tetragonal tin monoxide, -0.75% (001) biaxial strain by PBE+D3 -> E$_{strained}$ − E$_{unstrained}$ 1.051 meV per atom, mean biaxial stress (tension positive) -1.182 GPa
ZrWMo2N4 in P-3m1 by PBE -> V/N 11 Å³/atom
SnPbGe$_{2}$ in Pmm2, No. 25 by PBEsol -> a-axis length 4.287 angstrom, length of lattice vector b 4.414 angstrom, c-axis lattice parameter 6.352 angstrom, calculated density 6.508 g/cm^3, average nearest-neighbor distance ⟨d$_{NN}$⟩ 2.616 angstrom, shortest bond length from Pb to its first coordination sphere 2.721 angstrom
C$_{3}$Si in P$\bar{4}$m2, No. 115 by HSE06 -> theoretical energy band gap 2.2 eV
HfNbTi$_{2}$O$_{8}$ in P422, No. 89, -0.8% (100) biaxial strain by PBEsol -> c-axis lattice parameter 4.799 angstrom
MgCd$_{2}$Cu$_{2}$HgO$_{6}$ in Cm, No. 8 by PBEsol -> D(E) averaged from about 0.4 eV below to about 0.4 eV above E$_{F}$ 0.378 states/eV per atom, spin polarization near the Fermi level -34.57 %, maximum atom-resolved spin moment 0.524 μ_B
bismuth antimonide in R3m, No. 160, ε_[0001] = +4.5%, uniaxial by PBEsol -> lowest zone-center optical phonon frequency (negative if imaginary) 98.23 cm^-1
InGa$_{3}$Se$_{3}$S in P3m1, No. 156, +1% (0001) biaxial strain by LDA -> theoretical energy band gap 0.3 eV
gold by PBEsol -> polycrystalline shear wave velocity 1.116 km/s, Debye temperature from elastic constants 147.0 K [experiment: transverse speed of sound = 1.2 km/s (polycrystal, 295 K), Debye temperature = 165 K (fcc, 0 K, calorimetric)]
BaPt3O6 in Cmmm by LAK -> theoretical energy band gap 0.0 eV
platinum dioxide, freestanding sheet by LDA -> E$_{vac}$ − E$_{VBM}$ 7.0 eV
cadmium sulfide in P6$_{3}$mc, No. 186, using the CdSe cell parameters by LDA -> lowest zone-center optical phonon frequency (negative if imaginary) 48.94 cm^-1
CdSnSSe in Pmm2, on the lattice of PbSnSSe by LDA -> D(E) averaged from about 0.2 eV below to about 0.2 eV above E$_{F}$ 0.129 states/eV per atom
PbGe in R-3m by LDA (VWN) -> D(E) averaged from about 0.2 eV below to about 0.2 eV above E$_{F}$ 0.572 states/eV per atom, average Fermi velocity 7.256 10⁵ m/s
GaAlO$_{3}$ in Pmn2$_{1}$, No. 31, -0.5% (001) biaxial strain by PBEsol -> a-axis length 3.045 angstrom, length of lattice vector b 4.666 angstrom, c-axis lattice parameter 9.863 angstrom, calculated density 3.429 g/cm^3, average nearest-neighbor distance ⟨d$_{NN}$⟩ 1.742 angstrom, shortest bond length from Al to its first coordination sphere 1.682 angstrom
Al3Nb3C4 in P3m1 by MACE-MPA-0 (machine-learned potential) -> V/N 13 Å³/atom
YInN$_{2}$ in I4$_{1}$/amd, No. 141 by PBE -> V/N 14 Å³/atom
WMoN$_{2}$ in Pmm2, No. 25, ε_[010] = +1.5%, uniaxial by r2SCAN+rVV10 -> D(E) averaged from about 0.2 eV below to about 0.2 eV above E$_{F}$ 0.502 states/eV per atom, average Fermi velocity 5.550 10⁵ m/s, E$_{strained}$ − E$_{unstrained}$ 4.374 meV per atom, uniaxial stress (+ tensile, − compressive) 9.095 GPa
Au$_{2}$BiSbS$_{4}$ in Cc, No. 9 by PBEsol -> theoretical minimum direct band gap 1.551 eV
PbCd$_{2}$SeTe$_{2}$ in Cm, No. 8 by r²SCAN -> lowest zone-center optical phonon frequency (negative if imaginary) 12.71 cm^-1
Li5MoNAs2 in P4/mmm by LDA -> ΔH$_{f}$ -0.6 eV per atom
Ca$_{2}$P in R$\bar{3}$m, No. 166, -1.5% (0001) biaxial strain by r2SCAN+D3(BJ) -> a-axis length 4.134 angstrom, c-axis lattice parameter 20.36 angstrom, calculated density 1.837 g/cm^3, average nearest-neighbor distance ⟨d$_{NN}$⟩ 2.803 angstrom, shortest bond length from P to its first coordination sphere 2.803 angstrom, d$_{max}$ from P to its first coordination shell 2.803 angstrom
HgZn$_{2}$Se$_{3}$ in Immm, No. 71, at a pressure of 5 GPa by PBEsol -> d$_{max}$ from Se to its first coordination shell 2.793 angstrom, volume strain ε$_{V}$ -5.498 %
CeCuSn in P6$_{3}$mc, No. 186 by PBE+D3 -> magnetization M 0.3 μB/atom [experiment: saturation moment per atom = 0.3333 μB (in a saturating field, 5 K, VSM magnetisation at 80 kOe)]